Formula; Symmetry; System; Functional; Remark; Result; lab value
YMg2SbN4; P2/c, #13; -; r2SCAN+rVV10; -; magnetic moment per atom 0.00 μ_B/atom; -
La2Pd12Au5; R-3m; -; DFT-r2SCAN; -; atomic volume 17.9 A^3/atom; -
Pb2CdW6S14Cl14; R-3, #148; -; HSE06+D3; -; calculated bandgap energy 2.48 eV; -
TbNi2Ge2 (103); I4/mmm, #139; -; RPBE; -; "Ead of O using RPBE -0.80 eV; Ead of C using RPBE 2.69 eV; RPBE adsorption energy difference E_ads(C) − E_ads(O) 3.49 eV"; -
AgCuZnSnTe4; I-4; (102) surface; r2SCAN+rVV10; -; surface energy σ 0.47 J/m2; -
InGa2AlO6; C2/c, #15; -; DD-RSH-CAM with spin-orbit coupling; -; calculated bandgap energy 5.38 eV; -
Sc5Pd4Pt5ZnSn4 (010); Imm2, #44; -; DFT-r2SCAN; -; surface energy σ 1.10 J/m2; -
Ta49Ni11Si12; P422, #89; -; DFT-r2SCAN; -; "shear elastic modulus 120 GPa; Young modulus 306 GPa"; -
AgHfF7; P21, #4; -; r2SCAN+rVV10; -; "shear elastic modulus 23 GPa; Young modulus 58 GPa"; -
Zr6ON5; C2/m; -; DFT-r2SCAN; -; atomic volume 12.1 A^3/atom; -
Hg3IrBr9; P-3, #147; -; r2SCAN+rVV10; -; atomic volume 29.2 A^3/atom; -
Ni5AlP (101); P4/mmm, #123; NM calculation; DFT-r2SCAN; -; surface energy σ 2.00 J/m2; -
La3AsTe3; Pnma, #62; -; r2SCAN+rVV10; -; "D_calc 6.23 g/cm^3; signed distance to the hull of all other phases (positive above) 97 meV/atom; crystal binding energy relative to isolated atoms 5.10 eV per atom"; -
Ag3Sn2Si3P6; I-43m, #217; -; r2SCAN+rVV10; -; atomic volume 19.9 A^3/atom; volume = 19.60 Å³/atom (diffraction)
Ba4BiAuGa6Se10S6; Pm, #6; -; DFT-HSE06; -; calculated bandgap energy 0.75 eV; -
Ac3GaO (211); Pm-3m, #221; -; DFT-r2SCAN; -; work function 2.65 eV; -
Sr10GaGe5 (102); I422, #97; -; DFT-r2SCAN; -; work function 2.74 eV; -
Tl2ZnB2O5; P1; -; DFT-r2SCAN; -; magnetic moment per atom 0.00 μ_B/atom; -
BaCuSeF (102); P4/nmm, #129; -; DFT-r2SCAN; -; ionization potential (IP) 3.17 eV; BaCuSeF (P4/nmm): ionisation energy = 5.17 eV (film, XPS/UPS)
SbAsTe3; R3c, #161; NM calculation; r2SCAN+rVV10; -; formation energy -0.04 eV per atom; -
W2Re3O2N8H5; Cm; -; DFT-HSE06; -; calculated bandgap energy 1.12 eV; -
Ba3GeO; Cmcm; -; DFT-PBEsol; -; "D_calc 5.63 g/cm^3; signed distance to the hull of all other phases (positive above) 129 meV/atom; N(EF) 0.35 per eV per atom"; -
BiSc2SbO8; Cm, #8; -; r2SCAN+rVV10; -; "D_calc 6.17 g/cm^3; signed distance to the hull of all other phases (positive above) 43 meV/atom; crystal binding energy relative to isolated atoms 5.44 eV per atom"; -
CeBiHf10O24; P1, #1; NM calculation; DFT-r2SCAN; -; "D_calc 9.66 g/cm^3; crystal binding energy relative to isolated atoms 7.36 eV per atom"; -
LiCa2ICl4; P-1; -; r2SCAN+rVV10; -; atomic volume 29.8 A^3/atom; -
FePt; I41/amd, #141; -; DFT-r2SCAN; -; atomic volume 14.0 A^3/atom; FePt (P4/mmm): volume = 13.80 Å³/atom (diffraction)
SrTiO3; P63/mmc; -; a learned potential, on slabs that it relaxed and DFT didn't; -; "mean surface energy γ of the equilibrium morphology (slabs relaxed by ML force field, not by DFT) 1.35 J/m2; relative area of the predominant {hkl} family on the equilibrium crystal shape (ECS), from MLIP-optimized slabs without DFT reoptimization 64 %; flatness of the Wulff polyhedron based on surface slabs relaxed only with a machine-learned force field 1; elongation of the Wulff polyhedron based on surface slabs relaxed by a machine-learned force field instead of DFT 1.08; sphericity of the equilibrium crystal shape from slabs relaxed with a machine-learning potential rather than DFT 0.96"; -
Tl2SrTe2; P-3m1, #164; -; optB86b-vdW; -; atomic volume 37.7 A^3/atom; -
Mg2InAl3Te4Se4; P1, #1; -; r2SCAN+rVV10; -; formation energy -0.86 eV per atom; -
NaCoTiO4 (010); P21/m, #11; different cut, spin-unpolarized; DFT-r2SCAN; may be polar; surface energy σ 1.39 J/m2; -
MgVO2; P4/m, #83; -; DFT-HSE06; -; calculated bandgap energy 2.89 eV; -
Sr2Si5N8; Pnma, #62; -; r2SCAN+rVV10; -; bulk elastic modulus 166 GPa; -